DFT results

Formula	Symmetry	Case	Functional	Remark	Result	lab value
SiTe	C2	two-dimensional (2D) nanosheet, 1-layer	HSEsol	doubtful: this k-mesh is coarse for a metal	ionization potential 4.6 eV	-
TaRh6Pt5	Cmmm	(010) surface, 5.8 Å film	DFT (r2SCAN)	-	surface energy 2.2 J/m2	-
TaLa$_2$N$_3$O	Immm	-	DFT (PBEsol)	-	shear modulus (Hill average) 95.90 GPa; Young's modulus (Hill average) 246.5 GPa; Poisson's ratio (Hill average) 0.285; longitudinal speed of sound in a polycrystal 6.160 km/s; transverse speed of sound in a polycrystal 3.377 km/s	-
AuAgCu2	Pmmm	-	PET-OMat-S (machine-learned potential)	-	shear modulus (Hill average) 31.95 GPa; Young's modulus (Hill average) 88.22 GPa; Poisson's ratio (Hill average) 0.381; longitudinal speed of sound in a polycrystal 3.703 km/s; transverse speed of sound in a polycrystal 1.627 km/s; elastic Debye temperature 222.4 K	-
tetragonal IrV	-	-	optB88-vdW	-	density of states within about 0.4 eV of the Fermi level 1.083 states/eV per atom	-
MnBaF$_4$	Cmc2$_1$	-	LDA+U	not the ground state	largest spin moment on one atom 4.657 μB	ordered moment 4.8 μB (for Mn, neutron diffraction)
rhombohedral SnCdO$_3$	-	Fe$_\text{Sn}$, 1 out of 8	DFT (r2SCAN)	doubtful	net spin moment of the cell 4 μB; largest spin moment on one atom 3.440 μB	-
Mo$_3$Ta$_5$	C2/m	Nb$_\text{Ta}$ (site 3 of 3), 1 out of 15	DFT (r2SCAN)	-	substitution energy 0.1 eV	-
NiPd$_3$Sb$_8$	R-3	-	DFT (r2SCAN)	-	formation energy -0.3 eV/atom	-
Bi2Sb2SeTe5	C2/m	neutral Sb vacancy, 40-atom cell	rVV10	-	computed widest gap near the Fermi level 0.270 eV; computed gap between filled and empty levels 0.000 eV	-
(10-11) Co$_3$Hf$_2$Sc$_2$ surface	R-3m	d$_{slab}$ = 11.2 Å	hybrid DFT (HSE06)	-	computed band gap 0.0 eV	-
(11-20) WNb$_2$CN$_2$ surface	P-6m2	d$_{slab}$ = 4.4 Å	DFT (r2SCAN)	-	density of states within about 0.2 eV of the Fermi level 0.666 states/eV per atom	-